Simulation summary

Task: estimate the SevenNet-l3i5 (machine-learned potential) result for monoclinic Al-Cu compound AlCu5 (P2/m, No. 10).
Answer: shear modulus (VRH average) 36.11 GPa, polycrystalline Young's modulus (Hill) 99.82 GPa, Hill-averaged Poisson ratio 0.382, longitudinal acoustic velocity (polycrystalline average) 4.943 km/s, shear sound speed (polycrystalline) 2.160 km/s and Debye temperature from elastic constants 314.4 K

Q: What does SOGGA give for orthorhombic niobium digermanide (Pnma, No. 62) (remark: doubtful: it includes the strain energy of another functional's geometry)?
A: The formation energy is -0.38 eV/atom.
Experimentally, NbGe2 (hexagonal, P6222) has a formation enthalpy of -87.1 kJ/mol, or -0.301 eV/atom (298 K, derived from disproportionation temperature and thermodynamic data).

Task: estimate the LAK result for PtNiCu3Al5 (Cm).
Answer: mean density of states in a window of roughly ±0.2 eV centred on EF 0.274 states/eV per atom

Task: estimate the DFT-HSE06 result for tetragonal yttrium rhodium carbide (YRhC) (P42/mmc, No. 131).
Answer: incompressibility 145 GPa

Q: What does MACE-MPA-0 (machine-learned potential) give for tetragonal lead platinum oxide (PbPtO4) (I41md, No. 109) (remark: without LO-TO splitting)?
A: The maximum zone-center phonon frequency (no LO-TO splitting) is 607 cm⁻¹.

Task: estimate the DFT (LDA) result for triclinic C10H12Br2CuN4O2 (P-1, No. 2).
Answer: net spin moment 0.03 Bohr magnetons per atom

Q: What does DFT-r2SCAN give for tetragonal Mo-Cu compound MoCu8 (I4/mmm, No. 139)?
A: The calculated Eg is 0.00 eV.

Task: estimate the HISS result for FeSi-type RuSi (P213) (+1.5% biaxial strain in the (111) plane).
Answer: calculated minimum direct energy gap 1.085 eV
Measurements on unstrained RuSi (P213) find a band gap of 0.26 eV (electrical transport).

Q: What does DFT-PBEsol give for tetragonal francium manganese antimonide (FrMnSb) (P4/nmm, No. 129)?
A: The magneto-crystalline anisotropy energy (MAE) per volume (positive values favour an easy axis) is 1.046 MJ/m³, the local orbital moment on the most magnetic species is 0.046 Bohr magnetons, the Hill-averaged Poisson ratio is 0.186, the longitudinal acoustic velocity (polycrystalline average) is 2.120 km/s, the shear sound speed (polycrystalline) is 1.317 km/s and the Debye temperature from elastic constants is 134.7 K.

Q: What does DFT (LDA) give for rhombohedral tin mercury zinc telluride (SnHg2ZnTe4) (R3m, No. 160)?
A: The formation energy is -0.04 eV/atom.

Q: What does DFT-PBEsol give for Ag3AuCd2O8 (P-1) (-3.6% biaxial strain in the (010) plane)?
A: The average volume per atom is 11.9 A^3/atom.

Task: estimate the mTASK result for CsNaBr2 (P4/nmm) (+1.5% biaxial strain in the (001) plane, other dimensions held) (remark: doubtful).
Answer: reciprocal of the direction-averaged inverse hole effective mass 1.681 m0